Formula	Symmetry	System	Method	Remark	Result	experimental value
SnIn₃	Pm3̄m	neutral C interstitial defect, 32-site supercell, μ_In at the In-rich limit	LDA	doubtful: it includes the strain energy of another functional's geometry	formation energy E_f 2.83 eV	-
Ga5Al2As6Sb	R3m	Sn substituting for Al (next to 4 As), 1 in 6	r2SCAN+rVV10+SOC	doubtful: it includes the strain energy of another functional's geometry	substitution energy 1.88 eV	-
Ni3Ti-type Pt₃Ti	-	(0001) facet, d_slab = 6.7 Å	r2SCAN	-	WF 5.23 eV	Pt3Ti (Pm-3m): work function 5.02 eV (single crystal, (111) face, ultraviolet photoelectron spectroscopy)
SnPbSTe	P1̄	neutral S antisite on the Sn site, 32-atom cell, chemical potentials of the pure elements	r2SCAN	-	formation energy E_f 1.36 eV	-
ordered Mg₀.₂Cd₀.₈O	-	(001)-oriented slab, ~9 Å thick, outermost Cd replaced by Zn	HSE12s	-	calculated Eg^dir 2.480 eV	-
Ni₂HfSi₂	I4/mmm	-	PBEsol	-	near-Fermi-level density of states (DOS, window half-width ≈ 0.4 eV) 0.564 states/eV per atom	-
PtBa₂	R3̄m	(112̄0) facet, d_slab = 9.0 Å	r2SCAN+SOC	-	near-Fermi-level density of states (DOS, window half-width ≈ 0.2 eV) 0.617 states/eV per atom	-
PdNi₄	Immm	-	HSE06	doubtful: the cell isn't fully relaxed	near-Fermi-level density of states (DOS, window half-width ≈ 0.4 eV) 0.303 states/eV per atom; spin polarization near the Fermi level -24.18 %; largest atomic spin magnetic moment 0.968 Bohr magnetons	-
FeBe₄Si	F4̄3m	-	PBEsol	-	formation energy -0.29 eV/atom	-
IrF4	Fdd2	-	OFR2	-	magnetic moment per atom 0.20 μB per atom	-
GaCuPd₆	P4/mmm	neutral Pd vacancy (site 1 of 2), 32-atom cell, chemical potentials of the pure elements	PBEsol	-	formation energy E_f 1.25 eV	-
CoFe₅	P3̄m1	(112̄0) facet, d_slab = 5.9 Å	r2SCAN	-	WF 4.91 eV	-
L21 SnRu₂Mn	-	(110) facet, d_slab = 8.7 Å	r2SCAN	not the ground state	magnetic moment per atom 0.78 μB per atom	-
Ga₂InP₂Sb	Cm	(010) facet, d_slab = 6.2 Å	r2SCAN	-	ionization potential (IP) 5.32 eV	-
CuPd₂Ta	I4/mmm	neutral Pd vacancy, cell size N_atoms = 32	r2SCAN+D3(BJ)-ATM	-	near-Fermi-level density of states (DOS, window half-width ≈ 0.4 eV) 0.514 states/eV per atom	-
Al₃AgNi₂	P4/mmm	-	r2SCAN	-	near-Fermi-level density of states (DOS, window half-width ≈ 0.4 eV) 0.317 states/eV per atom; VRH shear modulus G 60.97 GPa; Hill-averaged Young's modulus 160.0 GPa; elastic stiffness constant C11 219.3 GPa; elastic stiffness constant C12 106.0 GPa; elastic stiffness constant C13 123.0 GPa	-